MACE-MPA-0 (machine-learned potential) gives InLiO2 [R-3m, rhombohedral] an atomic volume of 11 Å³ per atom.
r²SCAN gives wurtzite SiGe [P63mc] an atomic volume of 21 Å³ per atom.
r²SCAN gives As5Ga6P [P3m1, trigonal] an atomic volume of 22 Å³ per atom.
EAM (force field) gives Co3Cu [Pmmm, orthorhombic] an atomic volume of 11 Å³ per atom.
PBE+D3(BJ) predicts that In4Ga2SbAs5 [C2] has an atomic volume of 28 Å³ per atom.
MACE-MPA-0+D3(BJ) (machine-learned potential) predicts that MoSeTe [P63mc, hexagonal] has an atomic volume of 22 Å³ per atom.
PBEsol gives C3Si6Sn [Cm, monoclinic] an atomic volume of 14 Å³ per atom.
r2SCAN+D3(BJ)-ATM gives rock-salt ClNa [Fm-3m, cubic] an atomic volume of 22 Å³ per atom. In the lab, it shows a volume of 22.43 Å³/atom (diffraction).
PBE predicts that rock-salt CV has an atomic volume of 9 Å³ per atom. In experiments on it, the volume is 9.14 Å³/atom (diffraction).
PET-OMAD-S (machine-learned potential) predicts that Cd3HgTe4 [P-43m, cubic] (at p = 2 GPa) has an atomic volume of 33 Å³ per atom.
PET-OMat-S (machine-learned potential) gives AsB2N [R3m, rhombohedral] an atomic volume of 10 Å³ per atom.
r²SCAN gives NbO5Ta [Pmc21, orthorhombic] (-1.5% (001) biaxial strain) an atomic volume of 17 Å³ per atom.
MACE-MPA-0 (machine-learned potential) gives Pb5S4Se [Immm] an atomic volume of 28 Å³ per atom.
SevenNet-0 (machine-learned potential) predicts that Al2BGa3N6 [Cm, monoclinic] (at p = 4 GPa) has an atomic volume of 10 Å³ per atom.
PBE predicts that FLi2 [P-3m1, trigonal] ([11-20] axis strained uniaxially by -0.8%) has an atomic volume of 12 Å³ per atom.
rev-vdW-DF2 gives BiCuS3 [R-3c, rhombohedral] (at p = 6 GPa) an atomic volume of 19 Å³ per atom.
MACE-MPA-0 (machine-learned potential) gives GeInO7ScSi [P1, triclinic] an atomic volume of 13 Å³ per atom.
PBE predicts that Sc4In3N7 [R-3m] (R-3m order with 29% unlike pairs) has an atomic volume of 12 Å³ per atom.
PBEsol predicts that In4GaBSb6 [Cm] has an atomic volume of 30 Å³ per atom.
WC gives Cs2SnI6 [Fm-3m] an atomic volume of 41 Å³ per atom. Measurements on it find a volume of 43.67 Å³/atom (293 K, diffraction).
PBEsol predicts that InAlCO [P3m1] (-2.4% biaxial strain in the (0001) plane) has an atomic volume of 13 Å³ per atom.
MACE-MPA-0 (machine-learned potential) predicts that GaIn3O6 [R32, rhombohedral] has an atomic volume of 12 Å³ per atom.
PBEsol predicts that B2 RuZr (at p = 20 GPa) has an atomic volume of 16 Å³ per atom. Experiment gives RuZr (Pm-3m) at ambient pressure a volume of 17.16 Å³/atom (diffraction).
PBEsol gives LiLaMo2O8 [I-4] (at 2 GPa) an atomic volume of 13 Å³ per atom.
PET-OMat-S (machine-learned potential) predicts that NiTeSe [P3m1] (+1% uniaxial strain along [0001]) has an atomic volume of 21 Å³ per atom.
PBE predicts that AlCu [R-3m, rhombohedral] has an atomic volume of 14 Å³ per atom. Experiment gives AlCu (C2/m) a volume of 14.03 Å³/atom (diffraction).
PBEsol gives SnZrO3 [R3m] (-1% biaxial strain in the (0001) plane) an atomic volume of 14 Å³ per atom.
rev-vdW-DF2 predicts that CuO2Pb [P4/nmm, tetragonal] (-1.6% (001) biaxial strain) has an atomic volume of 16 Å³ per atom.
MEAM (force field) gives omega-phase Ti an atomic volume of 18 Å³ per atom. When Ti (P63/mmc) is measured, the volume is 17.66 Å³/atom (diffraction).
PBE gives AgIrMoTa [Pmm2, orthorhombic] an atomic volume of 16 Å³ per atom.
PBEsol gives C7Ta6Zr [R-3m, rhombohedral] (-1.5% (0001) biaxial strain) an atomic volume of 11 Å³ per atom.
optB86b-vdW predicts that Al2OsRh [Fm-3m, cubic] has an atomic volume of 13 Å³ per atom.